DFT results

According to DFT (r2SCAN), Pb2VTcO6 [P4/mbm] has a density of 8.98 g/cm³, an energy above competing phases of 69 meV/atom and a cohesive energy of 5.15 eV/atom.
At the r2SCAN+U level, Fe4SiO5(PO4)F [P2/m] shows a net magnetic moment of 0.0 μB per atom.
At the hybrid DFT (HSE06) level, MgZnNBr [Pnma] shows a calculated band gap of 3.9 eV.
According to DFT-PBE, Li7Al [Pm-3] has a calculated band gap of 0.0 eV.
According to DD-r2SCANH with spin-orbit coupling, NaNbO2 [P6_3/mmc] has an excess of the least direct gap over the band gap by DD-r2SCANH of 0.07 eV.
At the r2SCAN+rVV10 level, Na2Co2O5 [Ccc2] shows a volume of 16 Å³ per atom.
At the DFT (r2SCAN) level, LaV2Si2C [P4/mmm] shows a bulk modulus of 143 GPa.
According to DD-r2SCANH with spin-orbit coupling, InGaTe2 [C2/m] has a calculated band gap of 1.1 eV.
At the DFT (r2SCAN) level, Ba2CaWO6 [Fm-3m] shows a bulk modulus of 125 GPa.
According to DFT-PBE, Mg3UN4 [I4/mmm] has a net magnetic moment of 0.0 μB per atom.
According to optB86b-vdW, PdPtI4 [P-1] has a volume of 33 Å³ per atom.
At the r2SCAN+rVV10 level, SiP2 [Cmm2] shows a formation energy of 0.0 eV per atom.
According to r2SCAN+rVV10, Cs3TaS4 [I-43m] has a calculated least direct gap of 3.06 eV.
At the DFT (r2SCAN) level, Mn5Co8Al3 [C2/m] (remark: the magnetic order is undecided) shows a net magnetic moment of 0.0 μB per atom.
According to r2SCAN+rVV10, CsLu3O5 [P-6m2] has a volume of 16 Å³ per atom.
According to DFT (r2SCAN), LiCoF4 [P2_1] has a calculated band gap of 1.1 eV.
According to DFT-PBE, Li2(BF4)F [P-42m] has a volume of 17 Å³ per atom.
At the r2SCAN+U+rVV10 level, K2Co2HCl5 [Pmm2] shows a net magnetic moment of 0.0 μB per atom.
At the r2SCAN+rVV10 level, LaFe2P2 [I4/mmm] (species: P) shows an energy to give off solid P of 0.88 eV per P atom and a mass that the first step gives off as P of 3.3 %.
According to DFT (r2SCAN), BaFeAs2 [Imm2] has a net magnetic moment of 0.0 μB per atom.
According to DFT-PBE, V5SnC3 [Pmn21] has a volume of 12 Å³ per atom.
At the r2SCAN+U level, CsFeO2 [P4_12_12] shows a lead of the best altermagnetic order over the best other of 159.3 meV per magnetic atom, a mean altermagnetic splitting of 0.020 eV and a largest altermagnetic splitting of 0.16 eV.
At the DFT (r2SCAN) level, Nb2SnB [P6_3/mmc] shows a density of 7.98 g/cm³, an energy above competing phases of 29 meV/atom, a cohesive energy of 6.06 eV/atom and a states at Fermi level of 0.51 per eV per atom.
According to hybrid DFT (HSE06), Pb3Zn3WO6(PO4)2 [P321] has a calculated band gap of 4.6 eV.
At the hybrid DFT (HSE06) level, Ba2ZnP2 [Ibam] shows a calculated least direct gap of 1.42 eV.
According to DFT-PBE, NiPd3 [I4/mmm] has a volume of 14 Å³ per atom.
At the DFT (r2SCAN) level, CsAu [Fm-3m] shows a volume of 48 Å³ per atom. When CsAu (Pm-3m) is measured, the volume is 38.60 Å³/atom (293 K, diffraction).
At the DFT (r2SCAN) level, ScPdZn [Cmcm] shows a volume of 17 Å³ per atom.
At the DFT-PBE level, Mn5Pd13Ge2 [Amm2] shows an energy above competing phases of 5 meV/atom.
According to hybrid DFT (HSE06), RbLiF2 [C2/c] has a calculated least direct gap of 8.57 eV.
At the DFT (r2SCAN) level, Ti4InC3 [P6_3/mmc] shows a formation energy of -0.9 eV per atom.
At the DFT (r2SCAN) level, U2NiC2 [I4/mmm] (NM calculation) shows a shear modulus of 44.4 GPa and a Young's modulus of 123 GPa.